DFT results

At the DFT (LDA) level, orthorhombic Cs2PbPBr in Cmmm, #65 (remark: without LO-TO splitting) shows a highest phonon wavenumber at q = 0 (without LO–TO splitting) of 233 cm^-1.
At the SevenNet-l3i5 (machine-learned potential) level, hexagonal K3Sb (remark: without LO-TO splitting) shows a highest phonon wavenumber at q = 0 (without LO–TO splitting) of 123 cm^-1.
At the RPBE level, a nanosheet of MoS2 (+3% uniaxial strain along the shortest lattice vector) (remark: without LO-TO splitting) shows a highest phonon wavenumber at q = 0 (without LO–TO splitting) of 446 cm^-1.
According to SevenNet-0 (machine-learned potential), a nanosheet of WCrO6 (remark: without LO-TO splitting) has a highest phonon wavenumber at q = 0 (without LO–TO splitting) of 1031 cm^-1.
According to DFT (r2SCAN), B2NAs in P-4m2 (+1% biaxial strain in the (110) plane, other dimensions held) (remark: doubtful: the differences between the cells may be largely numerical noise or rounding; without LO-TO splitting) has a highest phonon wavenumber at q = 0 (without LO–TO splitting) of 850 cm^-1.
According to PET-OMAD-S (machine-learned potential), orthorhombic PbCdSTe in Pmm2, #25 (remark: without LO-TO splitting) has a highest phonon wavenumber at q = 0 (without LO–TO splitting) of 120 cm^-1.
At the PET-OMat-S (machine-learned potential) level, orthorhombic ordered Si0.5Ge0.5 in Pmm2, #25 ((001) in-plane biaxial strain of +2.4%) (remark: without LO-TO splitting) shows a highest phonon wavenumber at q = 0 (without LO–TO splitting) of 442 cm^-1. In the lab, Si0.5Ge0.5 (diamond-type random alloy, Fd-3m) shows a highest zone-centre phonon of 490 cm⁻¹ (film, 300 K, Raman scattering).
At the PET-MAD-S 1.6 (machine-learned potential) level, rhombohedral Pb3ZnSeTe3 in R3m, #160 (remark: without LO-TO splitting) shows a highest phonon wavenumber at q = 0 (without LO–TO splitting) of 185 cm^-1.